Simulation summary

Compound, Space group, System, Method, Remark, net magnetic moment μ [Bohr magnetons per atom], measured
Fe3 Ir8, -, "thin (100)-oriented layer, t_film ≈ 8 Å, surface ∥ parent {510}_cubic, outermost Ir → Rh", r²SCAN, -, 1.00, -
cubic Al4 Co8 Sc1 Zr3, #221, -, r²SCAN, -, 0.28, -
rhombohedral Mn1 Ni1 S1 Te1, #160, "2D sheet, 1L", r²SCAN+rVV10, doubtful, 0.86, -
CsCrVCl6, P312, -, HSE06, -, 0.67, -
cubic F6 Re1 Sr1, #225, -, r²SCAN, -, 0.38, -
Mo2C, -, "(11-20) film, about 10 Å thick, with Ti for the outermost Mo", r²SCAN, -, 0.09, -
monoclinic Fe2 Ni6 Pd1, #12, "(001) surface, film thickness 14.3 Å", HSE06, -, 1.29, -
tetragonal Cr1 O4 Pd1, #109, "(110) surface, film thickness 8.9 Å", HSE06, -, 0.17, -
monoclinic Pt1 S1 Se3 V1, #8, -, rVV10, -, 0.16, -
monoclinic NiC₄N₂H₈O₄, #12, "2D sheet, 1L", optPBE-vdW, -, 0.11, -
Co3Cu2, R-3m, "(10-11) surface, 6.4 Å film", r²SCAN, -, 1.11, -
Fe2IrAl3, P4/mmm, "(101) surface, 11.0 Å film", LDA, -, 0.33, -
monoclinic C1 Fe2 Sc2 Sn2, #12, "(010) surface, film thickness 8.4 Å", PBEsol, -, 0.35, -
Cu2MoCl6, R3, "sheet, 1 layer", r²SCAN+D3(BJ), -, 0.22, -
trigonal Co1 Fe1 Ni2, #164, "(101̄0) surface, film thickness 8.5 Å", PBEsol, -, 1.43, -
tetragonal B2 Fe1 Mn2, #127, -, r²SCAN, -, 1.21, -
trigonal Co1 Cu2 Ni3, #156, "(112̄0) surface, film thickness 6.2 Å", r²SCAN, -, 0.69, -
Fe4PtNi, Pmmm, "(110) surface, 6.2 Å film", r²SCAN, doubtful, 2.23, -
tetragonal Os2 Pu1 Si2, #139, "(100) surface, film thickness 4.1 Å", PBEsol+SOC, doubtful, 0.77, -
orthorhombic C2 Ni1 Pu1, #38, -, PBEsol+SOC, -, 1.19, -
tetragonal Ba1 Eu1 O5 Ti2, #107, -, r²SCAN, -, 0.80, -
Hf1 O8 Ti2 V1, -, "thin (001)-oriented layer, film thickness ~10 Å, plane indexed on the ordered lattice, Se replacing the outermost O atoms", HISS, -, 0.12, -
cubic Ru1 Ti3, #225, "(110) surface, film thickness 8.8 Å", HSE06, -, 0.75, -
tetragonal Fe4 Ge1, #87, "(110) surface, film thickness 4.4 Å", r²SCAN, -, 2.28, -
Hf1 Si2 Ta2 Zr1, -, "thin (100)-oriented layer, thickness ≈ 8 Å, Mo substituted for the outermost Ta", LDA, -, 0.03, -
cubic Fe1 Ir2 Mg1, #225, "(110) surface, film thickness 8.5 Å", PBEsol, -, 0.82, -
Ta4Mo, -, "(001) film, about 8 Å thick ({100} on the underlying cubic axes), with Zr for the outermost Ta", LDA, "doubtful: a missing or small moment may come from starting with too little spin, or none", 0.00, -
tetragonal EuC₂ (europium dicarbide), #139, -, PBEsol, -, 2.24, "EuC2 (C2/c): saturation moment per atom 2.233 μB (ceramic, 2.5 K, vibrating sample magnetometry up to 14 T)"
rhombohedral Co2 Fe2 Mn3, #166, "(112̄0) surface, film thickness 3.6 Å", HISS, -, 3.00, -
monoclinic Gd1 O12 Sc4 Y3, #6, -, SCAN+rVV10, -, 0.35, -
CoPdNi2, R3m, "(11-20) surface, 3.8 Å film", HSE06, "doubtful: the run may have ended in a false, metastable or unconverged electronic or spin state", 1.07, -
monoclinic Ag2 Se4 Tl2 U1, #12, -, PBEsol+SOC, -, 0.18, -